Sr$_2$CrGeO$_6$ (No. 225), on the lattice of Sr2CrSnO6
functional: GGA-PBEsol
net moment: 0.20 μB/atom

Al2CuDyFe8 (I41/amd)
functional: GGA-PBE
lattice constant a: 10.09 Å
lattice constant c: 6.374 Å

Sc4Al3N7 (R-3m)
functional: r²SCAN
volume: 10.1 Å³/atom

PtZnSeTe (P4/mmm), +1.2% uniaxial strain along [110]
functional: r²SCAN
mean transverse strain: -0.247 %

ZnGeN$_2$ (No. 187), on the lattice of ZnSiN2
functional: PBE+D3
density of states within about 0.2 eV of the Fermi level: 0.272 states/eV per atom
mean Fermi velocity: 4.315 10⁵ m/s

Al$_5$B$_2$As$_7$ (No. 160)
functional: SCAN
mean electron mass: 0.12 m_e

Ba$_3$MgNb$_2$O$_9$ (No. 164), at 5 GPa
functional: PET-OMat-S (machine-learned potential)
volume: 13.8 Å³/atom
experiment: Ba3MgNb2O9 (P-3m1) at ambient pressure: volume 13.64 Å³/atom (diffraction)

KAg$_2$BN$_2$ (No. 139)
functional: DFT-LDA
remark: doubtful
density of states within about 0.2 eV of the Fermi level: 0.062 states/eV per atom